First-principles data

We ran HISS on ScPdCuGe₂ in I-4m2 ((001) biaxial strain, ε = -3.6%) and found that its volume is 15.7 Å³/atom.

When BaAgSeF in P4/nmm (+3% strain applied along the [100] axis) is calculated with r²SCAN, the volume is 22.7 Å³/atom.

When Zn₃CdO₂Se₂ in C2 is calculated with SevenNet-0 (machine-learned potential), the volume is 18.5 Å³/atom.

We ran PBEsol+D3 on elpasolite K₂NaInF₆ and found that its volume is 15.4 Å³/atom.

Experiment gives TiAu (Pm-3m) a volume of 17.23 Å³/atom (diffraction). When α-TiAu is calculated with MACE-MPA-0 (machine-learned potential), the volume is 16.8 Å³/atom.

When TaWIr₁₀ in C2/m is calculated with r²SCAN, the volume is 14.5 Å³/atom.

When RhCu₂Al₃ in Cmmm is calculated with SCAN+rVV10, the volume is 12.7 Å³/atom.

When Fe₂Co in I4/mmm (at a pressure of 4 GPa) is calculated with MACE-MPA-0 (machine-learned potential), the volume is 11.5 Å³/atom.

We ran vdW-DF2 on Cd2ZnS2Te in Imm2 and found that its volume is 29.3 Å³/atom.

In the lab, BaZnOS (Cmcm) shows a volume of 19.47 Å³/atom (240 K, diffraction). When BaZnOS (barium zinc oxysulfide) in P3m1 is calculated with r²SCAN, the volume is 21.4 Å³/atom.

We ran HSE on Zr₃HfSi₄ in Pm and found that its volume is 17.4 Å³/atom.

We ran PET-OMAD-S (machine-learned potential) on Na2LaTlI6 in R3 (at 1 GPa) and found that its volume is 38.7 Å³/atom.

We ran DFT-LDA on Ca₂AgSb in Fm-3m and found that its volume is 24.4 Å³/atom.

When Ti₃In in P4/mmm is calculated with DFT-LDA, the volume is 17.1 Å³/atom.

We ran vdW-DF3-opt1 on BaAl₂Se₂Te₂ in Cccm and found that its volume is 31.6 Å³/atom.

We ran rVV10 on SnGeSb₂S₅ in R3m and found that its volume is 25.1 Å³/atom.